[r2SCAN] Hg1 I4 Na2 (space group No. 111): mean electron effective mass = 0.48 electron masses
[PBEsol] rock-salt BaSe (space group Fm-3m): mean electron effective mass = 0.39 electron masses
[AM05] vacancy-ordered double perovskite Cs2SnCl6: mean electron effective mass = 0.67 electron masses
[PBEsol] S3 Sr4 Te1 (space group No. 221): mean electron effective mass = 0.37 electron masses
[PBE+D3] B1 KBr: mean electron effective mass = 0.39 electron masses [lab value: electron mass 0.7 m_e (polaron mass, low temperature, cyclotron resonance)]
[PBE] zinc-blende GaAs (space group F-43m), +3% uniaxial strain along [001] (remark: doubtful: the gap is so narrow that the bands may be inverted): mean electron effective mass = 0.02 electron masses [lab value: unstrained GaAs (zinc blende, F-43m): electron mass 0.067 m_e (literature value)]
[PBEsol] O4 Si1 Ti1 (space group No. 119): mean electron effective mass = 3.59 electron masses
[r2SCAN+rVV10] Se1 Te1 Zn2 (space group No. 115): mean electron effective mass = 0.13 electron masses
[PBEsol] In1 N4 Sc1 Y2 (space group No. 166): mean electron effective mass = 0.39 electron masses
[PBEsol] half-Heusler ScNiSb (remark: doubtful: the gap is so narrow that the bands may be inverted): mean electron effective mass = 0.80 electron masses
[LDA] InAlN2 (space group R-3m): mean electron effective mass = 0.33 electron masses
[r2SCAN+rVV10] KAsS2 (space group R-3m): mean electron effective mass = 0.24 electron masses
[PBEsol] tetragonal GeS2 (space group I-42d): mean electron effective mass = 0.85 electron masses
[GLLB-SC] cubic BN: mean electron effective mass = 0.39 electron masses
[GLLB-SC] Ba1 F8 Sr3 (space group No. 221): mean electron effective mass = 0.56 electron masses
[vdW-DF2] C1 N1 Na1 O1 (space group No. 160): mean electron effective mass = 0.60 electron masses
[PBEsol] c-BP, +2.4% uniaxial strain along [001]: mean electron effective mass = 0.31 electron masses [lab value: unstrained BP (zincblende, F-43m): electron mass 0.67 m_e (300 K)]
[MS2] Cs2AgSbCl6 double perovskite, at 6 GPa: mean electron effective mass = 0.36 electron masses
[r2SCAN] Li2ZrN2 (space group P-3m1): mean electron effective mass = 0.77 electron masses
[SCAN] F6 Na1 Rh1 Tl2 (space group No. 225): mean electron effective mass = 0.91 electron masses
[PBEsol] zinc-blende ZnTe, +0.5% biaxial strain in the (001) plane: mean electron effective mass = 0.08 electron masses [lab value: unstrained ZnTe (F-43m): electron mass 0.12 m_e (weighted average over directions)]
[mBJ] Al2 As1 B1 P2 (space group No. 119): mean electron effective mass = 0.41 electron masses
[GFN1-xTB (tight binding)] beta-CuI (space group No. 186): mean electron effective mass = 0.16 electron masses [lab value: CuI (cubic (Td)): electron mass 0.3 m_e (single crystal)]
[LDA] rock-salt CaS: mean electron effective mass = 0.38 electron masses
[r2SCAN] Al1 B2 N2 P1 (space group No. 119), -3.6% uniaxial strain along [100], other dimensions held: mean electron effective mass = 0.33 electron masses
[PBE+D3(BJ)] 3C-SiC (space group F-43m), +1% biaxial strain in the (001) plane, other dimensions held (remark: doubtful: the result may have an error that comes from the set-up or the analysis): mean electron effective mass = 0.29 electron masses [lab value: unstrained SiC (3C, F-43m): electron mass 0.32 m_e (conductivity)]
[GLLB-SC] cristobalite-like BPO4, +3% biaxial strain in the (100) plane: mean electron effective mass = 0.61 electron masses
[revPBE+D3(BJ)] Al1 Ca1 H1 Si1 (space group No. 156) (remark: doubtful: the gap is so narrow that the bands may be inverted): mean electron effective mass = 0.26 electron masses
[revTPSS] H1 Na1 (space group No. 225): mean electron effective mass = 0.48 electron masses
[r2SCAN] C1 Ca1 N2 (space group No. 166), at 4 GPa: mean electron effective mass = 0.59 electron masses
[PBE] Ge1 Mg1 N2 (space group No. 166): mean electron effective mass = 0.39 electron masses
[LDA] CuAu-ordered InGaP2 (space group No. 115): mean electron effective mass = 0.08 electron masses [lab value: InGaP2 (alloy, F-43m): electron mass 0.092 m_e (film, optically detected cyclotron resonance)]